{"formula": "W3GeSi5", "sg": "Fmm2", "case": "at 10 GPa", "xc": "PBEsol", "lattice constant a [Å]": 4.489, "lattice constant b [Å]": 13.47, "lattice constant c [Å]": 7.783, "density [g/cm³]": 10.79, "mean distance to the nearest neighbour [Å]": 2.566, "shortest distance from Ge to its first shell of neighbours [Å]": 2.591}
{"formula": "KMgP", "sg": "P4/nmm, no. 129", "case": "-1.5% equibiaxial strain in (110)", "xc": "PBEsol", "lattice constant a [Å]": 4.402, "lattice constant c [Å]": 7.411, "density [g/cm³]": 2.183, "mean distance to the nearest neighbour [Å]": 2.851, "shortest distance from Mg to its first shell of neighbours [Å]": 2.613, "longest distance from Mg to its first shell of neighbours [Å]": 2.613, "observed": "unstrained KMgP (P4/nmm): a = 4.446, c = 7.544 Å"}
{"formula": "Nb2Ta3Ru3", "sg": "R-3m, no. 166", "case": "under 6 GPa pressure", "xc": "PBE", "lattice constant a [Å]": 5.946, "lattice constant c [Å]": 12.83, "density [g/cm³]": 13.09, "mean distance to the nearest neighbour [Å]": 2.742, "shortest distance from Ta to its first shell of neighbours [Å]": 2.742, "longest distance from Ta to its first shell of neighbours [Å]": 2.973}
{"formula": "Sr4AlGa3Si4H4", "sg": "P3m1, no. 156", "xc": "PBEsol", "lattice constant a [Å]": 8.328, "lattice constant c [Å]": 4.831, "density [g/cm³]": 4.024, "mean distance to the nearest neighbour [Å]": 2.101}
{"formula": "ordered LiCl0.25I0.75", "sg": "Cm, no. 8", "case": "under 0.5 GPa pressure", "xc": "PBEsol", "lattice constant a [Å]": 15.73, "lattice constant b [Å]": 4.355, "lattice constant c [Å]": 7.426, "density [g/cm³]": 3.281, "mean distance to the nearest neighbour [Å]": 2.537, "mean distance from the Li site to its 4 nearest neighbours [Å]": 2.647}
{"formula": "hexagonal Fe3Ge", "xc": "PBEsol", "lattice constant a [Å]": 5.077, "lattice constant c [Å]": 4.160, "density [g/cm³]": 8.589, "mean distance to the nearest neighbour [Å]": 2.493, "observed": "a = 5.175, c = 4.226 Å"}
{"formula": "CaCdZn", "sg": "Ima2, no. 46", "xc": "PBE", "lattice constant a [Å]": 4.785, "lattice constant b [Å]": 8.019, "lattice constant c [Å]": 7.547, "density [g/cm³]": 4.997, "mean distance to the nearest neighbour [Å]": 2.870, "shortest distance from Cd to its first shell of neighbours [Å]": 2.768}
{"formula": "Sr2RuHfO6", "sg": "P4/mmm, no. 123", "case": "under 8 GPa pressure", "xc": "PBE", "lattice constant a [Å]": 3.996, "lattice constant c [Å]": 8.000, "density [g/cm³]": 7.161, "mean distance to the nearest neighbour [Å]": 2.144, "mean distance from the Hf site to its 6 nearest neighbours [Å]": 2.011}
{"formula": "PdCuSn8", "sg": "C222, no. 21", "case": "under uniaxial strain of -1.2% in the [100] direction", "xc": "PBE", "lattice constant a [Å]": 6.418, "lattice constant b [Å]": 11.89, "lattice constant c [Å]": 6.474, "density [g/cm³]": 7.523, "mean distance to the nearest neighbour [Å]": 2.807, "shortest distance from Cu to its first shell of neighbours [Å]": 2.798}
{"formula": "AgInI2", "sg": "I4/mcm, no. 140", "case": "+1% equibiaxial strain in (110)", "xc": "r2SCAN", "lattice constant a [Å]": 8.418, "lattice constant c [Å]": 7.749, "density [g/cm³]": 5.765, "mean distance to the nearest neighbour [Å]": 3.070, "shortest distance from In to its first shell of neighbours [Å]": 3.630, "longest distance from In to its first shell of neighbours [Å]": 4.209}
{"formula": "WTiO4", "sg": "Pmn21, no. 31", "xc": "r2SCAN", "lattice constant a [Å]": 2.856, "lattice constant b [Å]": 9.551, "lattice constant c [Å]": 4.778, "density [g/cm³]": 7.537, "mean distance to the nearest neighbour [Å]": 1.943, "shortest distance from Ti to its first shell of neighbours [Å]": 1.897}
{"formula": "Nb3MoN4", "sg": "Pmm2, no. 25", "case": "under uniaxial strain of +4.5% in the [010] direction", "xc": "r2SCAN", "lattice constant a [Å]": 2.916, "lattice constant b [Å]": 5.974, "lattice constant c [Å]": 5.030, "density [g/cm³]": 8.162, "mean distance to the nearest neighbour [Å]": 2.237, "shortest distance from N to its first shell of neighbours [Å]": 2.228}
{"formula": "TaTiN2", "sg": "P-6", "case": "-1.5% biaxial strain in the (0001) plane", "xc": "PBEsol", "lattice constant a [Å]": 5.035, "lattice constant c [Å]": 5.711, "density [g/cm³]": 10.20, "mean distance to the nearest neighbour [Å]": 2.039, "shortest distance from Ti to its first shell of neighbours [Å]": 2.088, "longest distance from Ti to its first shell of neighbours [Å]": 2.105}
{"formula": "Ni3Sn4", "sg": "C2/m", "case": "+1.5% biaxial strain in the (001) plane", "xc": "PBE", "lattice constant a [Å]": 12.49, "lattice constant b [Å]": 4.163, "lattice constant c [Å]": 5.209, "density [g/cm³]": 8.273, "mean distance to the nearest neighbour [Å]": 2.619, "shortest distance from Sn to its first shell of neighbours [Å]": 2.578, "observed": "Ni3Sn4 (C2/m): a = 12.214, b = 4.06, c = 5.219 Å (diffraction, on the paper's own axes); unstrained Ni3Sn4 (C2/m): density 8.65 g/cm³ (298 K)"}
{"formula": "TaWMo2Si8", "sg": "Pmmm, no. 47", "case": "-0.75% equibiaxial strain in (100)", "xc": "r2SCAN", "lattice constant a [Å]": 3.234, "lattice constant b [Å]": 6.406, "lattice constant c [Å]": 7.844, "density [g/cm³]": 7.986, "mean distance to the nearest neighbour [Å]": 2.597, "shortest distance from Si to its first shell of neighbours [Å]": 2.558}
{"formula": "CsLuS2O8", "sg": "C2/m", "case": "+1.5% biaxial strain in the (100) plane", "xc": "PBE", "lattice constant a [Å]": 9.320, "lattice constant b [Å]": 5.498, "lattice constant c [Å]": 8.940, "density [g/cm³]": 3.625, "mean distance to the nearest neighbour [Å]": 1.695, "shortest distance from Cs to its first shell of neighbours [Å]": 3.357}